(ClO₂)OsF₆ [Pmmn]; r2SCAN+rVV10; site magnetic moment (max.): 1.32 Bohr magnetons; magnetisation μ0M: 0.00 T; FM stabilisation energy against the most favourable competing order: -2 meV per magnetic atom
ScSiSe₃ [R-3]; r2SCAN+rVV10; E_f: -1.22 eV atom⁻¹
CrFeNi₂ [P4/mmm]; DFT-r2SCAN; mass density: 8.19 g/cm^3; energy relative to the most stable decomposition products: 83 meV per atom; E_coh per atom: 4.37 eV atom⁻¹; electronic DOS g(EF): 0.48 per eV per atom
LiNbN₂ [I4₁/amd]; DFT-HSE06; calculated bandgap energy: 0.33 eV
Li2(N3)Cl [Pmc21]; DFT-PBE; shear modulus: 4.9 GPa; Young's modulus: 13 GPa
LuB3O6 [Cc]; DFT-PBE; volume per atom: 9.1 Å³/atom
Lu₂Ru₃Si₅ [Ibam]; DFT-r2SCAN; volume per atom: 15.8 Å³/atom [measured: Lu2Ru3Si5 (P4/mnc): volume 15.69 Å³/atom (diffraction)]
Zr₄NiPd [I422]; DFT-r2SCAN; volume per atom: 19.3 Å³/atom
Y₃Mg₃Al₂Si [P-6]; DFT-r2SCAN; mass density: 3.40 g/cm^3; energy relative to the most stable decomposition products: 28 meV per atom; E_coh per atom: 3.70 eV atom⁻¹; electronic DOS g(EF): 0.56 per eV per atom
Cs2U3Si2O13 [R-3m]; r2SCAN+U; volume per atom: 17.2 Å³/atom
Ru₂TiSi [Fm-3m]; DFT-PBE; mass density: 8.56 g/cm^3; energy relative to the most stable decomposition products: -179 meV per atom; E_coh per atom: 6.71 eV atom⁻¹; electronic DOS g(EF): 0.02 per eV per atom
Li₂CaTa₂O₇ [I4/mmm]; DFT-r2SCAN; bulk modulus: 122 GPa
Th2Fe2Co9Ni6 [R-3m]; DFT-r2SCAN; site magnetic moment (max.): 2.92 Bohr magnetons; magnetisation μ0M: 1.06 T; magnitude of the spin polarization at the Fermi level: 55 %; FM stabilisation energy against the most favourable competing order: 166 meV per magnetic atom
RbScSe2 [R-3m]; r2SCAN+rVV10; volume per atom: 27.1 Å³/atom
rubidium phosphide [P6₃/mmc]; DFT-r2SCAN; magnetization M: 0.00 μB/atom
Eu₂TiO₅ [P2₁/m]; DFT-r2SCAN; magnetization M: 1.50 μB/atom
ZrMn₄Ga₂Sn [I4/mmm]; r2SCAN+rVV10; mass density: 7.34 g/cm^3; E_coh per atom: 3.80 eV atom⁻¹; electronic DOS g(EF): 0.46 per eV per atom
Bi₂CuS₂Cl₃ [C2/m]; DFT-HSE06; calculated minimum direct band gap: 1.60 eV
Pd2AuSn6 [Immm]; DFT-r2SCAN; mass density: 8.80 g/cm^3; E_coh per atom: 3.70 eV atom⁻¹; electronic DOS g(EF): 0.379 per eV per atom
Al₂Si₂O₅(OH)₄ [P1]; r2SCAN+rVV10; volume per atom: 9.5 Å³/atom [measured: volume 9.67 Å³/atom (2 K, diffraction)]
V2SiB2 [P63/mmc]; DFT-r2SCAN; E_f: -0.54 eV atom⁻¹
cesium tin bromide [Im-3]; r2SCAN+rVV10; calculated bandgap energy: 0.66 eV
NbMo₂O₈ [Cm]; DFT-r2SCAN; magnetization M: 0.00 μB/atom
NaAuI₂ [P-42m]; r2SCAN+rVV10; magnetization M: 0.00 μB/atom